Crystal & Symmetry & System & Theory & Remark & Result & experimental value \\
\hline
Pb4SSe3 & Pmm2 & - & vdW-DF-C09 & doubtful & lowest zone-center optical phonon frequency (negative if imaginary) 26.21 1/cm & - \\
Au3Ag2In2Sn3 & Pm & - & r2SCAN & - & unit cell dimension a 5.806 angstrom; lattice parameter b 4.106 angstrom; c 9.942 angstrom; calculated density 10.19 g/cm3; average nearest-neighbor distance 2.858 angstrom; ∠(a, c) of the conventional cell 106.8 ° & - \\
ordered Hf0.5Ti0.5Cl3 & P312 & at a pressure of 3 GPa & LDA & - & DOS within ~0.2 eV of EF 0.710 states/eV per atom; spin polarisation in the vicinity of the Fermi level 84.53 %; largest atomic spin magnetic moment 1.089 μB & - \\
LaTeVO6 & Cc & - & PBE+U & - & ΔEf -2.60 eV per atom & - \\
ordered In0.2Ga0.8As & R3m & at a pressure of 8 GPa & HSE06 & - & theoretical direct band gap 1.495 eV & In0.2Ga0.8As (alloy, F-43m): band gap = 1.13 eV (film, 300 K, direct; epitaxial single crystal on (100) GaAs, n = 1e17-1e18 cm-3, electroreflectance) \\
Ca3LuNiO6 & R-3c & - & r2SCAN & - & theoretical band gap on the k-point mesh, which may exceed the true gap (0 if below 0.1 eV) 0.00 eV & - \\
HfZrCN & R3m & -2.4% biaxial strain parallel to (0001) & PBEsol & - & ε⊥ (normal to the (0001) plane) 1.558 % & - \\
ZnO & P4/nmm & - & PBE+D3(BJ) & - & lowest zone-center optical phonon frequency (negative if imaginary) -200.4 1/cm & - \\
scrutinyite-type SnO2 & - & at a pressure of 8 GPa & PBE & - & cell volume per atom 11.8 Å^3/atom & SnO2 (P42/mnm) at ambient pressure: volume = 11.92 Å³/atom (diffraction) \\
cubic CsPbBr3 & Pm-3m & +1.5% [110] uniaxial strain & LAK & - & cell volume per atom 43.1 Å^3/atom & unstrained CsPbBr3 (Pm-3m): volume = 40.45 Å³/atom (diffraction) \\
ordered AlP0.8As0.2 & R3m & - & GFN1-xTB (tight binding) & - & C44 31.32 GPa & - \\
CdIn2Se2Te2 & C2 & uniaxially strained by +3% along [100], zero transverse strain & PBEsol+D3(BJ) & - & electron effective mass 0.08 m_0 & - \\